compound; space group; case; method; remark; mean atomic volume [Å3/atom]; observed
Nb2Mo2S7Se; P3m1; -; PBE+D3(BJ); -; 18.2; -
PtCuAl2; P2/m; +3% biaxial strain in the (001) plane; EAM (force field); doubtful: it relaxed to a cell whose proportions differ from the given one's by over 8%; 14.8; -
cubic antiperovskite Ca3GeO; Pm-3m; -; GGA-PBEsol; -; 20.5; volume 21.14 Å³/atom (diffraction)
Ti3Hf5C4; P3m1; -; GGA-PBE; -; 15.0; -
LiCl; I4/mmm; -; r2SCAN+rVV10; -; 19.6; LiCl (Fm-3m): volume 17.00 Å³/atom (diffraction)
CSi11; Cm; -; PET-OMat-S (machine-learned potential); -; 18.4; -
Zr5Al2C3; R-3m; -; PET-MAD-S 1.6 (machine-learned potential); -; 16.6; -
MgCd2Te3; P3m1; -; PET-OMAD-S (machine-learned potential); -; 33.9; -
GaAlB2N4; Cm; under biaxial strain of -1% in the (100) plane; MACE-MPA-0 (machine-learned potential); -; 8.3; -
MoNBr; Cmmm; at a pressure of 6 GPa; GGA-PBE; -; 15.8; -
Ta2Nb4AsP5; Cm; +2% uniaxial deformation along [010]; r²SCAN; -; 16.3; -
ZrOS; P213; -; PET-OMAD-S (machine-learned potential); -; 15.2; volume 15.40 Å³/atom (diffraction)